DFT results

Q: What does DFT-PBEsol give for V₈Au in I4/mmm, no. 139 (-1% uniaxial deformation along [001])?
A: The average volume per atom is 13 Å³ per atom.

Task: estimate the DFT-PBEsol result for Fe3CoPt4 in P4/mmm.
Answer: average volume per atom 13 Å³ per atom

Task: estimate the TM result for CaAg₂Ge₂ in I4/mmm, no. 139 ((001) plane strained biaxially by +1.5%) (remark: doubtful: the cell isn't fully relaxed).
Answer: average volume per atom 20 Å³ per atom
Measurements on unstrained CaAg2Ge2 (I4/mmm) find a volume of 20.49 Å³/atom (diffraction).

Q: What does DFT-r2SCAN give for Ta₃WAs₄ in Cc, no. 9?
A: The average volume per atom is 17 Å³ per atom.

Task: estimate the MACE-MPA-0 (machine-learned potential) result for MgBi₂O₆ in C2/m, no. 12.
Answer: average volume per atom 12 Å³ per atom

Q: What does DFT-PBEsol give for HfMoSi3C5 in P3m1?
A: The average volume per atom is 12 Å³ per atom.

Task: estimate the DFT-r2SCAN result for Ta₃Ti₃WIr₅ in Cmm2, no. 35 (pressure: 5 GPa).
Answer: average volume per atom 15 Å³ per atom

Q: What does WC give for VTaMoIr in F-43m?
A: The average volume per atom is 15 Å³ per atom.

Q: What does DFT-r2SCAN give for CoAu₅In₂Bi₂ in P3m1, no. 156 (pressure: 0.5 GPa)?
A: The average volume per atom is 22 Å³ per atom.

Task: estimate the MACE-MPA-0 (machine-learned potential) result for Si₇Ge₂Sn₅ in R3m, no. 160 (pressure: 1 GPa).
Answer: average volume per atom 25 Å³ per atom

Task: estimate the DFT-r2SCAN result for Mg₂NbSb₃ in Cmcm, no. 63.
Answer: average volume per atom 25 Å³ per atom

Task: estimate the DFT-r2SCAN result for CaLaGaPb in Amm2, no. 38.
Answer: average volume per atom 30 Å³ per atom

Task: estimate the DFT-PBEsol result for Mn4Si7 in P-4c2 (+0.8% uniaxial strain along [001]).
Answer: average volume per atom 12 Å³ per atom
Experiment gives unstrained Mn4Si7 (P-4c2) a volume of 12.16 Å³/atom (diffraction).

Q: What does DFT-PBEsol give for Ni₂Au₃CuSn₆ in P3̄1m, no. 162 ((0001) plane strained biaxially by -0.5%)?
A: The average volume per atom is 19 Å³ per atom.

Task: estimate the DFT-HSE06 result for HfTi₂Pt in Ama2, no. 40.
Answer: average volume per atom 17 Å³ per atom

Task: estimate the DFT-PBEsol result for ordered Si₀.₅Ge₀.₅ in P6₃mc, no. 186.
Answer: average volume per atom 21 Å³ per atom

Task: estimate the DFT-HSE06 result for Zr₂WTi₂C₅ in R3̄m, no. 166.
Answer: average volume per atom 11 Å³ per atom

Q: What does EAM (force field) give for Fe₃CoPtNi₇ in Pmmm, no. 47 ((001) plane strained biaxially by -0.5%)?
A: The average volume per atom is 11 Å³ per atom.

Q: What does DFT-PBEsol give for 84R-silicon carbide in R3m, no. 160?
A: The average volume per atom is 10 Å³ per atom.
In experiments on it, the volume is 10.35 Å³/atom (diffraction).

Task: estimate the rVV10 result for Hf₃V₂Se₉Te in P3m1, no. 156.
Answer: average volume per atom 24 Å³ per atom

Q: What does PET-MAD-S 1.6 (machine-learned potential) give for TiGaPt₁₀P₂ in I4/mmm, no. 139?
A: The average volume per atom is 15 Å³ per atom.

Task: estimate the DFT-r2SCAN result for V₂MoSe₈ in Cmm2, no. 35.
Answer: average volume per atom 31 Å³ per atom

Task: estimate the DFT-r2SCAN result for Sc2FeRu3C2P2 in Cm (+0.8% biaxial strain in the (100) plane).
Answer: average volume per atom 13 Å³ per atom

Task: estimate the DFT (LDA) result for TiIrCoAl in F4̄3m, no. 216.
Answer: average volume per atom 13 Å³ per atom